Computed values

LaCuO3 in Ama2 / SevenNet-l3i5 (machine-learned potential) / lowest q = 0 optical phonon frequency ν_opt (minus sign if imaginary): 98.82 cm-1
AsCl2Br in P1, at 4 gigapascals / HSE06+D3 / lowest q = 0 optical phonon frequency ν_opt (minus sign if imaginary): 67.90 cm-1
Al5As3Sb2 in I-4m2 / PET-OMAD-S+D3(BJ) (machine-learned potential) / lowest q = 0 optical phonon frequency ν_opt (minus sign if imaginary): 50.42 cm-1 / mean κ_lat (T = 300 K): 21.94 W m-1 K-1 / κL perpendicular to c at 300 K: 25.90 W m-1 K-1 / average lattice thermal conductivity of the isotopically pure crystal at 300 K: 22.11 W m-1 K-1
LaPt4Zn2 in I4/mmm / PET-OMat-S (machine-learned potential) / lowest q = 0 optical phonon frequency ν_opt (minus sign if imaginary): 41.93 cm-1
MoGeO2 in R-3m / HSE12s / lowest q = 0 optical phonon frequency ν_opt (minus sign if imaginary): 86.38 cm-1
In5As4Sb in I-4m2, ε_[001] = +1.6%, uniaxial / GFN1-xTB (tight binding) / lowest q = 0 optical phonon frequency ν_opt (minus sign if imaginary): -26.52 cm-1
LuHTeSe in Pm, in the YHTeSe lattice / PET-MAD-S 1.6+D3(BJ) (machine-learned potential) / lowest q = 0 optical phonon frequency ν_opt (minus sign if imaginary): 46.01 cm-1
CaMoN2 in P63/mmc / SOGGA11 / lowest q = 0 optical phonon frequency ν_opt (minus sign if imaginary): 114.7 cm-1
TiZrSnSe6 in R3, in the HfZrSnSe6 lattice / r2SCAN+rVV10 / lowest q = 0 optical phonon frequency ν_opt (minus sign if imaginary): 34.23 cm-1
Ga2Al2N3Sb in P3m1, at 5 gigapascals / DFT-PBEsol / lowest q = 0 optical phonon frequency ν_opt (minus sign if imaginary): 15.80 cm-1
LiNbO3-type zinc tin trioxide in R3c, +4.5% axial strain along [1-100] at fixed cross-section / DFT-r2SCAN / lowest q = 0 optical phonon frequency ν_opt (minus sign if imaginary): 93.97 cm-1 / mean clamped-ion dielectric constant: 4.539 / mean long-wavelength refractive index: 2.131
Al4N2PSb in Cm / DFT-PBEsol / lowest q = 0 optical phonon frequency ν_opt (minus sign if imaginary): 75.71 cm-1
LuAs2P in Pm / PET-OMat-S (machine-learned potential) / lowest q = 0 optical phonon frequency ν_opt (minus sign if imaginary): 71.72 cm-1
In5P3As2 in R3m / PET-MAD-S 1.6 (machine-learned potential) / lowest q = 0 optical phonon frequency ν_opt (minus sign if imaginary): 33.20 cm-1 / mean κ_lat (T = 300 K): 29.45 W m-1 K-1 / κL perpendicular to c at 300 K: 30.71 W m-1 K-1 / c-axis component of the lattice thermal conductivity tensor at 300 K: 26.93 W m-1 K-1 / average lattice thermal conductivity of the isotopically pure crystal at 300 K: 29.52 W m-1 K-1
TiNbMo4 in F-43m / DFT-HSE06 / lowest q = 0 optical phonon frequency ν_opt (minus sign if imaginary): 168.9 cm-1
Ruddlesden-Popper distrontium titanate in I4/mmm, +1.5% (110) biaxial strain, out-of-plane dimension fixed / rigid-ion Morse (force field) / lowest q = 0 optical phonon frequency ν_opt (minus sign if imaginary): 99.69 cm-1
InAl2NP2 in I-4m2, [100], [001] shear strain component = +0.75% / DFT-r2SCAN / lowest q = 0 optical phonon frequency ν_opt (minus sign if imaginary): 87.73 cm-1 / mean κ_lat (T = 300 K): 16.54 W m-1 K-1 / κL perpendicular to c at 300 K: 20.51 W m-1 K-1 / average lattice thermal conductivity of the isotopically pure crystal at 300 K: 16.57 W m-1 K-1
AgTlSe in Pnma, -1.6% biaxial strain in the (010) plane / DFT-PBEsol / lowest q = 0 optical phonon frequency ν_opt (minus sign if imaginary): 23.46 cm-1
Sr2Ni2Si5Ge in Amm2 / DFT-PBEsol / lowest q = 0 optical phonon frequency ν_opt (minus sign if imaginary): 109.7 cm-1
zircon-type hafnium(IV) silicate, +3% (001) biaxial strain / DFT-PBEsol / lowest q = 0 optical phonon frequency ν_opt (minus sign if imaginary): 154.1 cm-1 / mean κ_lat (T = 300 K): 13.96 W m-1 K-1 / κL perpendicular to c at 300 K: 12.20 W m-1 K-1 / c-axis component of the lattice thermal conductivity tensor at 300 K: 17.48 W m-1 K-1 / average lattice thermal conductivity of the isotopically pure crystal at 300 K: 14.04 W m-1 K-1; vs experiment: unstrained HfSiO4 (I41/amd): thermal conductivity 13.3 W/(m K) (polycrystal, 97.6% dense, 303 K, laser flash and hot disk), thermal conductivity 11 W/(m K) (polycrystal, 295 K)
rubidium azide in R-3m / WC / lowest q = 0 optical phonon frequency ν_opt (minus sign if imaginary): 118.5 cm-1
BaRuP in P4/nmm / DFT-PBEsol / lowest q = 0 optical phonon frequency ν_opt (minus sign if imaginary): 62.31 cm-1
ScGaAl2N4 in Cmmm / PET-OMAD-S (machine-learned potential) / lowest q = 0 optical phonon frequency ν_opt (minus sign if imaginary): 187.6 cm-1
CaGa2S2Se2 in Cccm / DFT-PBEsol / lowest q = 0 optical phonon frequency ν_opt (minus sign if imaginary): 54.32 cm-1 / mean clamped-ion dielectric constant: 6.741 / mean long-wavelength refractive index: 2.596
Cr3N2 in R-3m, ε_[1-100] = -1.6%, uniaxial / DFT-r2SCAN / lowest q = 0 optical phonon frequency ν_opt (minus sign if imaginary): 162.0 cm-1
Nb5Ir in Cmmm / DFT-HSE06 / lowest q = 0 optical phonon frequency ν_opt (minus sign if imaginary): 132.8 cm-1
MgCdZn2O4 in P3m1 / PET-OMat-S+D3(BJ) (machine-learned potential) / lowest q = 0 optical phonon frequency ν_opt (minus sign if imaginary): 49.67 cm-1 / mean κ_lat (T = 300 K): 13.54 W m-1 K-1 / κL perpendicular to c at 300 K: 17.10 W m-1 K-1 / c-axis component of the lattice thermal conductivity tensor at 300 K: 6.406 W m-1 K-1 / average lattice thermal conductivity of the isotopically pure crystal at 300 K: 14.40 W m-1 K-1
Mg3CdO4 in P4/nmm / DFT-r2SCAN / lowest q = 0 optical phonon frequency ν_opt (minus sign if imaginary): 69.84 cm-1
Mg2Cd2Hg2TeS5 in C2 / DFT-r2SCAN / lowest q = 0 optical phonon frequency ν_opt (minus sign if imaginary): 18.27 cm-1
β-PtAl / PET-OMAD-S (machine-learned potential) (remark: doubtful: this method may have relaxed the cell to another structure than the given one) / lowest q = 0 optical phonon frequency ν_opt (minus sign if imaginary): 206.6 cm-1
In2Al3P5 in I-4m2, at 3 gigapascals / PBE0 / lowest q = 0 optical phonon frequency ν_opt (minus sign if imaginary): 60.19 cm-1
YScCu2O4 in P-3m1 / DFT-r2SCAN / lowest q = 0 optical phonon frequency ν_opt (minus sign if imaginary): 44.03 cm-1 / mean clamped-ion dielectric constant: 5.085 / mean long-wavelength refractive index: 2.255 / extraordinary minus ordinary refractive index: -0.171